Simulation summary

rutile tin dioxide (space group P4<sub>2</sub>/mnm, #136) by GGA-PBEsol → mean atomic volume 12.2 Å³/atom; vs measured: volume = 11.91 Å³/atom (diffraction)
ordered MgTe<sub>0.5</sub>S<sub>0.5</sub> (space group P-4m2, #115) by GGA-PBE → mean atomic volume 28.2 Å³/atom